| Compound | Space group | System | Functional | Remark | Result | experiment |
|---|---|---|---|---|---|---|
| rhombohedral YLuAl₂O₆ | R3 | - | PBE | - | ΔH_f -3.27 eV/atom | - |
| hexagonal YAgMg | P-62m | at the lattice parameters of YAgGe | PBEsol | - | density of states within about 0.2 eV of the Fermi energy 0.921 states/eV per atom | - |
| cubic Y₃InN₄ | Pm-3m | - | PET-OMAD-S (machine-learned potential) | - | average volume per atom 14.0 Å³/atom | - |
| rhombohedral CuTaO₃ | R-3c | - | MACE-MPA-0+D3(BJ) (machine-learned potential) | - | G_Hill 69.66 GPa; E_Hill 188.7 GPa; highest Γ-point phonon frequency of the simulation cell 830.4 cm⁻¹; Poisson's ratio (Voigt–Reuss–Hill average) 0.354; longitudinal sound velocity v_l (polycrystalline) 5.961 km/s; shear sound speed (polycrystalline) 2.832 km/s | - |
| Bi2O2Se | I4/mmm | -4.5% uniaxial strain along [001] | PBEsol | without LO-TO splitting | highest optical phonon frequency at Γ 430 cm⁻¹ | - |
| rhombohedral Al₂CO | R3m | - | SevenNet-l3i5 (machine-learned potential) | - | G_Hill 61.56 GPa; E_Hill 162.2 GPa; C11 260.6 GPa; C12 120.0 GPa; C13 89.73 GPa; C33 224.9 GPa | - |
| monoclinic SnGeSi₄O₁₂ | C2 | -2.4% (001) biaxial strain | PBE | doubtful: it includes the strain energy of another functional's geometry | E_strain 8.855 meV per atom | - |
| tetragonal ordered In₀.₄Ga₀.₆As | I-4m2 | +2.25% [110] uniaxial strain | PBEsol | without LO-TO splitting | highest optical phonon frequency at Γ 257 cm⁻¹ | unstrained In0.4Ga0.6As (alloy, F-43m): highest zone-centre phonon = 260 cm⁻¹ (far-infrared reflectivity) |
| YAl5N6 | P-3m1 | - | rev-vdW-DF2 | - | average volume per atom 9.4 Å³/atom | - |
| MnCoNi6 | P4/mmm | +0.8% biaxial strain in the (001) plane | PBEsol | - | lattice strain perpendicular to the (001) planes -0.905 % | - |
| Sc2V2GeSi | P4mm | - | LDA | - | density of states within about 0.2 eV of the Fermi energy 1.128 states/eV per atom; maximum site-projected spin moment 0.035 Bohr magnetons | - |
| SiGe | Cm | - | PET-MAD-S 1.6 (machine-learned potential) | - | energy relative to the Pmma ordering 0.759 meV per atom | - |
| monoclinic SnSi₂O₆ | C2 | under 16 GPa | AM05 | - | average volume per atom 10.2 Å³/atom | - |
| monoclinic In₂Al₂BAs₅ | Cm | - | RPBE | - | calculated VBM–CBM gap 0.44 eV | - |
| trigonal Cu₄AlGa₃O₈ | P-3m1 | -2.4% (0001) biaxial strain | PBE | - | calculated E_g (direct) 1.724 eV | - |
| orthorhombic MgCoO₂ | Pmn2₁ | -1% (010) biaxial strain | AM05 | - | net magnetization 0.75 μB per atom | - |
| ZrWMo4N6 | P3m1 | +2.4% uniaxial strain along [1-100] | PBEsol | - | average volume per atom 10.3 Å³/atom | - |
| w-BN | P63mc | +1.6% biaxial strain in the (11-20) plane, other dimensions held | GW (G₀W₀@PBE) | - | calculated E_g (direct) 10.06 eV | BN (hexagonal (h-BN), P63/mmc): smallest direct gap = 6.45 eV (film, doped, 300 K, photocurrent excitation spectroscopy) |
| Bi2RuFeO6 | R3 | - | WC | - | net magnetization 0.39 μB per atom | - |
| orthorhombic Sb₂WO₆ | Aea2 | +3% (010) biaxial strain | PBEsol | - | unit cell dimension a 5.474 Å; lattice constant b 16.20 Å; c-axis lattice parameter 5.583 Å; theoretical density 7.020 g/cm3; mean nearest-neighbour distance 1.929 Å; distance from antimony to the closest atom in its first coordination shell 2.040 Å | unstrained Sb2WO6 (tungstibite, P21212): density = 6.9 g/cm³ (single crystal) |
| rock-salt CdS | Fm-3m | - | PBE | - | calculated VBM–CBM gap 0.24 eV | CdS (wurtzite, P63mc): band gap = 2.41 eV (direct) |
| cubic PbTiO₃ | Pm-3m | - | r2SCAN | - | average volume per atom 12.1 Å³/atom | PbTiO3 (P4mm): volume = 12.67 Å³/atom (158 K, diffraction) |
| HgZnS2 | P3m1 | - | SevenNet-l3i5 (machine-learned potential) | without LO-TO splitting | highest optical phonon frequency at Γ 310 cm⁻¹ | - |
| monoclinic SnMgO₂ | Cm | - | LDA | - | calculated E_g (direct) 2.388 eV | - |